quaternary Heusler VFeCoAl, (110) slab, 8.0 Å film; DFT (PBEsol); magnetic moment per atom: 0.0 μB per atom
tetragonal VAuZn₂ [P4/mmm, no. 123]; PET-OMAD-S (machine-learned potential); ΔEf: -0.1 eV/atom
monoclinic MgZn₂S₃ [Cm, no. 8], (010) slab, 11.5 Å film; HSE06@PBE; electron affinity: 2.9 eV
trigonal ordered Si₀.₅Ge₀.₂₅Sn₀.₂₅ [P3m1, no. 156], (112̄0) slab, 4.1 Å film, hydrogen-capped; DFT-LDA (remark: doubtful: it includes the strain energy of another functional's geometry); surface energy γ relative to the bulk crystal and gas-phase H₂: 0.171 J/m^2
orthorhombic ZrAlB₄ [Pmmm, no. 47], B-site O (OB) (site 1 of 2), 1 in 16; DFT (PBEsol); DOS within ~0.4 eV of EF: 0.201 states/eV per atom
rhombohedral SnGe₂C [R3m, no. 160], Ge-site Si (SiGe) (next to 3 Ge and 1 Sn), 1 in 14; DFT (PBEsol); substitution energy E_sub: 0.0 eV
lanthanum, (0001)-oriented film, about 9 Å thick; DFT-LDA; DOS within ~0.2 eV of EF: 1.953 states/eV per atom
monoclinic AgGaSSe [Cc, no. 9], (010) slab, 4.1 Å film; DFT (PBEsol); surface energy σ: 0.3 J/m^2
GaAl2Sb3 [P3m1]; DFT-LDA (remark: doubtful: it includes the strain energy of another functional's geometry); ΔEf: -0.1 eV/atom
trigonal ordered Cd₀.₅Zn₀.₅S₀.₅Se₀.₅ [P3m1, no. 156], (112̄0) slab, 6.0 Å film; HSE06@PBE; theoretical band gap: 3.0 eV; vs measured: Cd0.5Zn0.5S0.5Se0.5 (wurtzite, P63mc): band gap 2.43 eV (film, 300 K, optical transmission)
orthorhombic TaCuAl₂ [Fmmm, no. 69]; DFT (PBE) (remark: doubtful); DOS within ~0.4 eV of EF: 0.956 states/eV per atom
cubic ordered SrSe₀.₇₅S₀.₂₅ [Pm3̄m, no. 221]; PET-OMat-S+D3(BJ) (machine-learned potential); ΔEf: -2.2 eV/atom
orthorhombic tin [Imma, no. 74]; PET-MAD-S 1.6 (machine-learned potential); atomic volume: 27 Å³ per atom; vs measured: Sn (I41/amd): volume 27.05 Å³/atom (diffraction)
monoclinic GeSi₂N₄ [Pm, no. 6], neutral N-site vacancy (VN) (site 1 of 8), 28-atom cell, from the pure elements; SevenNet-0 (machine-learned potential); defect formation energy: 3.9 eV
rhombohedral ZrRuN₂ [R3̄m, no. 166], (112̄0) slab, 8.3 Å film; DFT (PBE); mean nearest-neighbor separation: 2.133 Å; extent of the slab's atomic coordinates along the surface normal: 6.528 Å; shortest interatomic contact: 2.099 Å
CoTiO3 [R-3], (0001) surface, 4.6 Å film; DFT (PBEsol); surface energy σ: 0.7 J/m^2
HfTa2NbN4 [P-6m2]; TPSS; DOS within ~0.4 eV of EF: 0.227 states/eV per atom
tetragonal Fe₂CoNi [P4/mmm, no. 123], (110) slab, 8.1 Å film; BLYP (remark: doubtful: it includes the strain energy of another functional's geometry); surface energy σ: 1.4 J/m^2
orthorhombic ordered Hf₁.₇₅Ti₀.₂₅CN [Pmm2, no. 25], Hf-site Zr (ZrHf) (site 5 of 5), 1 in 14; WC; DOS within ~0.4 eV of EF: 0.195 states/eV per atom
B1 cesium chloride, (110) slab, 9.8 Å film; r2SCAN+rVV10; VBM depth below vacuum: 5.8 eV; vs measured: CsCl (Pm-3m): ionisation energy 7.71 eV (photoelectric threshold)
MnAsPO6 [P312]; DFT (PBE); maximum site-projected spin moment: 4.888 μB
SrTiO3 [P4mm], neutral O vacancy (4-fold site), 40-atom cell, from the pure elements; PW91 (remark: doubtful: it includes the strain energy of another functional's geometry); defect formation energy: 5.1 eV
MnNiCl₄, 2D form; hybrid DFT (HSE06); maximum site-projected spin moment: 4.447 μB
tetragonal BaPbMoWO₈ [I4̄, no. 82]; DFT (r2SCAN); hole effective mass mh* harmonically averaged over directions: 2.891 m₀; excess enthalpy over a mechanical mixture of I4̄ Pb₂MoWO₈ and I4̄ Ba₂MoWO₈: 6.379 meV atom⁻¹
trigonal ordered Sc₀.₂₅In₀.₂₅Al₀.₅N [P3m1, no. 156], neutral Al-site vacancy (VAl) (site 2 of 2), 32-atom cell; vdW-DF-C09; net μ_spin per cell: 3 μB; maximum site-projected spin moment: 0.706 μB
B2PN [P4/mmm]; DFT (r2SCAN); DOS within ~0.4 eV of EF: 0.311 states/eV per atom
MgIn3 [I4/mmm], (100) surface, 6.9 Å film; PBE+D3(BJ); DOS within ~0.2 eV of EF: 0.564 states/eV per atom
CdAl2Se4 [C2]; PET-OMAD-S (machine-learned potential); atomic volume: 25 Å³ per atom; vs measured: CdAl2Se4 (I-4): volume 25.20 Å³/atom (diffraction)
Li2ZrTeO6 [R3], neutral Zr vacancy, 40-atom cell, from the pure elements; DFT (r2SCAN); defect formation energy: 17.1 eV
monoclinic ordered In₀.₂₅Al₀.₂₅Ga₀.₅P₀.₂₅As₀.₇₅ [Pm, no. 6]; HSE06@PBE; theoretical band gap: 1.5 eV
B1 yttrium antimonide, (001) slab, 15.5 Å film; DFT (PBE); DOS within ~0.2 eV of EF: 0.121 states/eV per atom
alpha-ytterbium dihydride, (001) slab, 9.8 Å film; hybrid DFT (HSE06) (remark: 4f levels left out); VBM depth below vacuum: 5.0 eV